At the DFT-PBEsol level, BaNiGe2 (Cmcm) shows a bulk modulus of 73 GPa.
According to DFT-PBEsol, Ta2CoNiSi2 (R-3m, #166) has a density of states within about 0.2 eV of the Fermi level of 0.871 states/eV per atom, a shear modulus (Hill average) of 67.32 GPa, a Young's modulus (Hill average) of 180.6 GPa, an elastic constant C11 of 272.7 GPa, an elastic constant C12 of 140.2 GPa and an elastic constant C13 of 150.5 GPa.
According to DFT-HSE06, Pb2ZnHgTe4 (P2/m) (at 4.5 GPa) has a density of states within about 0.2 eV of the Fermi level of 0.159 states/eV per atom.
According to BEEF-vdW, Ta2Ni5Pd5 (Pmmm, #47) (uniaxial [010] strain of -3%) has a computed band gap of 0.00 eV.
According to optPBE-vdW, C12H4F4At2O2 (P-1, #2) (remark: doubtful) has a mean electron mass of 2.74 m_e.
At the DFT-r2SCAN level, NaCuS (P6_3/mmc, #194) shows a hole mass (harmonic mean over directions) of 0.300 m_e.
According to DFT-HSE06, BaCaCdSb2 (Cmc2_1, #36) (uniaxial [100] strain of +1%) has a computed smallest direct gap of 0.995 eV, an energy relative to the unstrained cell of 0.673 meV/atom and a uniaxial stress, positive in tension of 0.658 GPa.
At the DFT (LDA) level, MoPt3Si2 (P4/mmm, #123) shows a density of states within about 0.2 eV of the Fermi level of 0.608 states/eV per atom.
According to DFT (LDA), Cr3Ni2 (P4/mmm, #123) (remark: doubtful: it relaxed to a cell whose proportions differ from the given one's by over 8%) has an elastic constant C44 of 97.61 GPa, a largest spin moment on one atom of 0.760 μB, a magnetocrystalline anisotropy (positive for an easy axis) of -0.012 meV/atom, a magnetocrystalline anisotropy per volume (positive for an easy axis) of -0.182 MJ/m³ and an orbital moment of the most magnetic element of 0.002 μB.
At the DFT-r2SCAN level, MgZnPbCrO6 (R3, #146) shows a volume of 12.0 Å³/atom.
According to r²SCAN+D3(BJ), HfZr5O6 (P-62m, #189) has a volume of 12.7 Å³/atom.
At the DFT (LDA) level, NbZrN2 (C2/m, #12) shows a density of states within about 0.4 eV of the Fermi level of 0.381 states/eV per atom.
At the DFT-PBEsol level, Rh3Co2 (Cmmm) shows a volume of 12.5 Å³/atom.
At the DFT-r2SCAN level, Mg2V2O7 (P-1, #2) (uniaxial [010] strain of +0.5%) (remark: doubtful) shows a hole mass (harmonic mean over directions) of 2.585 m_e.
At the r²SCAN+D3(BJ)+SOC level, C7BrF4N (Pna2_1, #33) shows a hole mass (harmonic mean over directions) of 3.444 m_e.
According to DFT-HSE06, SrCu2GeSb2 (P-3m1, #164) (constrained to the SrCu2SnSb2 lattice) has an elastic constant C33 of 40.14 GPa, an elastic constant C44 of 17.64 GPa, a Poisson's ratio (Hill average) of 0.293, a longitudinal speed of sound in a polycrystal of 3.373 km/s, a transverse speed of sound in a polycrystal of 1.825 km/s and an elastic Debye temperature of 207.4 K.
According to MACE-MPA-0 (machine-learned potential), BaFePtO6 (P-31c, #163) has a shear modulus (Hill average) of 30.00 GPa, a Young's modulus (Hill average) of 78.99 GPa, an elastic constant C11 of 113.0 GPa, an elastic constant C12 of 46.45 GPa, an elastic constant C13 of 49.95 GPa and an elastic constant C33 of 128.2 GPa.
According to DFT-r2SCAN, AgCd2InSe4 (Cm, #8) has an energy of formation of -0.62 eV/atom.
According to SevenNet-l3i5 (machine-learned potential), ScNb4Fe5 (P4/mmm, #123) has a volume of 14.7 Å³/atom.
At the PET-OMAD-S (machine-learned potential) level, Al3Mo2Cu (P4/mmm) (+2% biaxial strain in the (001) plane) shows an energy relative to the unstrained cell of 8.821 meV/atom and a mean in-plane stress, positive in tension of 4.830 GPa.
At the DFT-r2SCAN level, InGa4AlN6 (P3) (-1.5% uniaxial strain along [0001]) shows a lattice constant a of 5.620 Å, a lattice constant c of 5.157 Å, a density of 5.943 g/cm³, a mean distance to the nearest neighbour of 1.931 Å, a shortest distance from In to its first shell of neighbours of 2.138 Å and a longest distance from In to its first shell of neighbours of 2.167 Å.
At the optPBE-vdW level, FeCo2Sn (P4/mmm, #123) (biaxially strained by +0.8% in the (001) plane) shows a net moment of 1.35 μB/atom. When FeCo2Sn (Fm-3m) is measured, the saturation moment per atom is 1.295 μB (film, 5 K, magnetometry).
According to DFT-HSE06, SiO2 (Ama2, #40) has a longest distance from O to its first shell of neighbours of 1.610 Å.
At the PBE0 level, Y4HfTi3O14 (R-3m, #166) shows a computed band gap of 5.33 eV.